Simulation summary

Crystal  Symmetry  Case  Method  Remark  Ionisation energy [eV]  lab value
TiVO4(100)  Cmmm  6.5 Å film  PW91  -  5.62  -
γ-gallium selenide  -  2D sheet, 3 layers  PBE+D3(BJ)  -  5.32  GaSe (P-6m2): ionisation energy = 5.4 eV (ultraviolet photoemission in ultrahigh vacuum)
BaHCl  P4/nmm  (100) surface, 11.1 Å film  rSCAN  -  4.99  -
α-molybdenum trioxide  -  2D sheet, 2 layers  PBE  -  8.44  MoO3 (Pnma): ionisation energy = 9.5 eV
zinc-blende GaAs  F-43m  (110) surface, 18.1 Å film  PW91  -  4.83  ionisation energy = 5.56 eV (single crystal, (110) face, cleaved surface, photoelectric yield)
body-centered tetragonal zinc oxide(110)  -  17.6 Å film  HSE06@PBE  -  7.36  ZnO (P63mc): ionisation energy = 7.47 eV
TiSnO4(100)  Pmn21  4.6 Å film  PBEsol+U  -  5.86  -
ScIn3Te4  -  (100) film, about 8 Å thick, with Se for the outermost Te  PW91  -  5.49  -
cubic boron phosphide(110)  -  16.0 Å film  PBE  -  5.47  -
BiSb3Se3Te3  Cm  2D sheet, 2 layers  PBE+D3(BJ)  -  4.78  -
Li2TaNbO6  R-3  (11-20) surface, 5.2 Å film  WC  doubtful: the cells may differ in a second way, such as a distortion that only some of them made, so their differences needn't come from the stated change  6.62  -
boron nitride (BN)  F-43m  (110)-oriented surface, 6.4 Å film  HSE06@PBE  -  7.53  -
yttrium oxide (Y2O3)  R-3c  (0001)-oriented surface, 12.7 Å film  HSE06@PBE  -  4.67  -
hafnium oxide (HfO2)  P42/nmc  (101)-oriented surface, 11.7 Å film  HSE06@PBE  -  8.00  -
ZrGeTe4  Cmc21  2D sheet, 1 layer  vdW-DF2  -  4.85  -
In2AlP3(010)  Imm2  6.1 Å film  RPBE  -  5.15  -
bismuth telluride (Bi2Te3)  R-3m  2D sheet, 2 layers  PBE+D3(BJ)  -  4.96  Bi2Te3 (R-3m): ionisation energy = 5.3 eV (photoemission threshold)
GeSiN2O(010)  Cc  8.5 Å film  PBEsol  -  6.61  -
zirconia (ZrO2)  Pca21  (100)-oriented surface, 5.3 Å film  PBE  -  7.33  -
Mg3ZnCd2Te6(010)  Cm  13.6 Å film  PBEsol  -  5.52  -
PbSnSSe(11-20)  R3m  6.4 Å film  LDA  -  4.60  -
delta-zinc chloride(100)  -  9.6 Å film  PBEsol  -  7.12  -
MoSeTe  P63mc  2D sheet, 1 layer  rev-vdW-DF2  doubtful  5.00  -
In2SeS  Cm  2D sheet, 1 layer  PBE+D3(BJ)  doubtful  5.66  -
BaSnF4  P4/nmm  sheet, 2 layers  SCAN  -  5.93  -
In3PAsSb(11-20)  P3m1  8.7 Å film  HSEsol  -  5.31  -
gallium antimonide (GaSb)  -  (110)-oriented surface, 6.6 Å film  LDA  -  4.83  ionisation energy = 4.91 eV ((110) face)
skippenite (Bi2Se2Te)  R-3m  sheet, 1 layer  LDA  -  5.94  -
MoSSe  Cm  2D sheet, 2 layers  rSCAN  doubtful  5.15  -
barium hydride (BaH2)  Pnma  (100)-oriented surface, 16.6 Å film  vdW-DF-cx  -  4.47  -
B1 lead telluride(110)  -  18.2 Å film  PBEsol  -  4.72  PbTe (Fm-3m): ionisation energy = 5 eV (sum of gap and electron affinity)
HfSiO4  Cmmm  (010) surface, 6.5 Å film  revPBE  -  7.19  -